Computed values

Cd2HgSe3 in Cc, -0.75% biaxial strain in the (001) plane
functional: DFT-r2SCAN
remark: without LO-TO splitting
highest phonon wavenumber at q = 0 (without LO–TO splitting): 190 cm-1

2H-CuAlO2 in P63/mmc, +0.8% biaxial strain in the (10-10) plane
functional: DFT-PBEsol
remark: without LO-TO splitting
highest phonon wavenumber at q = 0 (without LO–TO splitting): 826 cm-1
measured: unstrained CuAlO2 (rhombohedral delafossite, R-3m): highest zone-centre phonon = 767.2 cm⁻¹ (Raman spectroscopy)

triclinic Hg₄Pb₂S₃Se₃ in P1, no. 1, (001) in-plane biaxial strain of +3%, no out-of-plane cell relaxation
functional: DFT-r2SCAN
remark: without LO-TO splitting
highest phonon wavenumber at q = 0 (without LO–TO splitting): 251 cm-1

C15 TiCo2 in Fd-3m
functional: HISS+SOC
remark: without LO-TO splitting
highest phonon wavenumber at q = 0 (without LO–TO splitting): 395 cm-1

monoclinic AlAsIn₂P₂ in Cm, no. 8, external pressure of 1.5 GPa
functional: DFT-PBEsol
remark: without LO-TO splitting
highest phonon wavenumber at q = 0 (without LO–TO splitting): 414 cm-1

Ru5Cu3 in Amm2
functional: DFT-PBEsol
remark: without LO-TO splitting
highest phonon wavenumber at q = 0 (without LO–TO splitting): 255 cm-1

trigonal CGe₃Si₂ in P3m1, no. 156
functional: HISS
remark: without LO-TO splitting
highest phonon wavenumber at q = 0 (without LO–TO splitting): 791 cm-1

rhombohedral GeTe, uniaxial [1-100] strain of -0.5%
functional: DFT-HSE06
remark: without LO-TO splitting
highest phonon wavenumber at q = 0 (without LO–TO splitting): 158 cm-1
measured: unstrained GeTe (rhombohedral, R3m): highest zone-centre phonon = 122 cm⁻¹ (A1 mode, Raman)

tetragonal AgCaSi₂Zn in I-4m2, no. 119, biaxially strained by +1.5% in the (001) plane
functional: DFT-HSE06
remark: without LO-TO splitting
highest phonon wavenumber at q = 0 (without LO–TO splitting): 460 cm-1

L21 Co₂ScSn, biaxially strained by +1.5% in the (001) plane
functional: DFT-PBEsol
remark: without LO-TO splitting
highest phonon wavenumber at q = 0 (without LO–TO splitting): 271 cm-1

tetragonal Ag₃Pd in I4/mmm, no. 139, at the lattice parameters of Ag₃Cu
functional: DFT-r2SCAN
remark: without LO-TO splitting
highest phonon wavenumber at q = 0 (without LO–TO splitting): 199 cm-1

rhombohedral Cl₃Sn in R-3, no. 148
functional: PET-OMAD-S+D3(BJ) (machine-learned potential)
remark: without LO-TO splitting
highest phonon wavenumber at q = 0 (without LO–TO splitting): 372 cm-1